Computed values

| compound | symmetry | case | method | remark | result | expt. |
|---|---|---|---|---|---|---|
| MnCo | P4/mmm | - | HSE06 | - | electronic DOS in a window of about ±0.4 eV centered on the Fermi energy 0.308 states/eV per atom; spin polarization around the Fermi energy -32.70 %; maximum local spin moment 4.326 Bohr magnetons | - |
| ordered Cd0.75Hg0.25Se | R3m | - | PBEsol | - | minimum optical phonon frequency ω_min at the Γ point (imaginary modes negative) 21.78 cm⁻¹ | - |
| barium triselenide | Cmcm | - | HSE06 | - | heat of formation -1.15 eV atom⁻¹ | - |
| Al3V4 | I4/mmm | - | PBEsol | - | electronic DOS in a window of about ±0.2 eV centered on the Fermi energy 0.609 states/eV per atom; G_Hill 95.26 GPa; E_Hill 235.7 GPa; stiffness matrix element C11 243.3 GPa; stiffness matrix element C12 117.6 GPa; stiffness matrix element C13 96.29 GPa | - |
| AlGa3N2P2 | Cm | [010] axis strained uniaxially by +0.75% | B1WC | - | computed Eg (direct) 1.044 eV | - |
| PbMgPAs | I2_12_12_1 | - | PBEsol | - | bulk modulus B 49 GPa | - |
| In2Ga2S2TeSe | Pm | - | PET-MAD-S 1.6 (machine-learned potential) | doubtful: it relaxed to a cell whose proportions differ from the given one's by over 8% | atomic volume 26.9 A^3/atom | - |
| LiCaCoH6 | F-43m | - | PBEsol | - | ε(0) 11.2 | - |
| Sr2AsBr | C2/m | - | HSE06 | - | computed band gap 2.08 eV | - |
| Rb2K2SeTe | R3m | - | MACE-MPA-0 (machine-learned potential) | - | bulk modulus B 13 GPa | - |
| Cu2InAlTeSe3 | P1 | - | PBEsol+D3(BJ) | doubtful: it includes the strain energy of another functional's geometry | heat of formation -0.34 eV atom⁻¹ | - |
| Ta4Sr2CaBa5O18 | P-6 | - | PBEsol | doubtful | reciprocal of the direction-averaged inverse hole effective mass 6.611 m₀ | - |
| Cu2Au | Cmcm | - | r2SCAN | - | calculated density 13.21 g/cm³; mean nearest-neighbor separation 2.581 Å; cell length a 8.235 Å; unit-cell edge length b 4.497 Å; unit-cell edge length c 4.400 Å; avg. NN distance at the Au site (14 neighbors) 2.814 Å | - |
| AlGa5As4Sb2 | P3m1 | - | PET-OMAD-S (machine-learned potential) | - | stiffness matrix element C44 27.21 GPa; VRH Poisson's ratio 0.262; hardness (Vickers, empirical estimate) 4.970 GPa; longitudinal wave velocity of the polycrystalline aggregate 4.446 km/s; polycrystalline shear wave velocity 2.524 km/s; Debye temperature ΘD from the average sound velocity 287.2 K | - |
| GaCoMn2 | F-43m | +1.2% (001) biaxial strain | AM05 | - | total magnetic moment per atom 1.71 μ_B/atom | unstrained GaCoMn2 (F-43m): saturation moment per atom = 0.495 μB (polycrystal, 5 K, SQUID) |
| reidite (ZrSiO4) | I41/a | - | r2SCAN | without LO-TO splitting | highest phonon wavenumber at q = 0 (without LO–TO splitting) 890 cm⁻¹ | highest zone-centre phonon = 887 cm⁻¹ (298 K, Raman) |
| Na2Zn2GeSn | P-6m2 | - | HSE06 | - | minimum optical phonon frequency ω_min at the Γ point (imaginary modes negative) 30.60 cm⁻¹ | - |
| ordered AlP0.8Sb0.2 | I-4 | - | r2SCAN+D4 | - | atomic volume 21.9 A^3/atom | - |
| TiWHfN3 | P-3m1 | at the lattice parameters of HfZrTiN3 | PBEsol | - | computed band gap 0.00 eV | - |
| Pt3Rh | P-6m2 | on the lattice of Pt3Au | LDA | - | electronic DOS in a window of about ±0.2 eV centered on the Fermi energy 1.918 states/eV per atom; mean magnitude of the group velocity on the Fermi surface 2.933 10⁵ m/s; maximum local spin moment 0.000 Bohr magnetons | - |
| Ga4BAs5 | I-4m2 | [100] axis strained uniaxially by -1% | r2SCAN | - | strain-induced change in total energy 0.911 meV per atom; uniaxial stress (tension positive) -1.416 GPa | - |
| Sn2RhIrMg4 | P-6m2 | - | HSE06 | - | computed band gap 0.00 eV | - |
| Cu2NiO2 | R-3m | - | HSE06 | doubtful: it relaxed to a cell whose proportions differ from the given one's by over 8% | computed band gap 0.00 eV | - |
| GaIr3YGd | R3m | at p = 12 GPa | r2SCAN | - | total magnetic moment per atom 1.19 μ_B/atom | - |
| GaNaAs | C2/m | -3% (001) biaxial strain | PET-OMat-S (machine-learned potential) | - | strain-induced change in total energy 8.511 meV per atom; average in-plane normal stress (+ tensile, − compressive) -1.947 GPa | - |
| LaScSi | I4/mmm | - | r2SCAN | without LO-TO splitting | highest phonon wavenumber at q = 0 (without LO–TO splitting) 261 cm⁻¹ | - |
| ScFClI | R3m | - | HISS | - | computed band gap 2.87 eV | - |
| HfZnN2 | I-42d | +1.6% (001) biaxial strain | r2SCAN | without LO-TO splitting | highest phonon wavenumber at q = 0 (without LO–TO splitting) 744 cm⁻¹ | - |
| Zn2Mg6N | Fm-3m | - | HSE06 | - | computed band gap 0.00 eV | - |
| Al2InScN4 | P-4m2 | at p = 5 GPa | r2SCAN | - | cell length a 3.251 Å; unit-cell edge length c 9.276 Å; calculated density 4.569 g/cm³; mean nearest-neighbor separation 1.952 Å; shortest Sc–neighbor distance in the first coordination shell 2.068 Å; longest Sc bond length in the first coordination shell 2.068 Å | - |
| Na2In3Br5 | C2/m | - | PBEsol | - | computed band gap 1.69 eV | - |
| NbZn2Al | P4/mmm | - | optB86b-vdW | - | atomic volume 15.1 A^3/atom | - |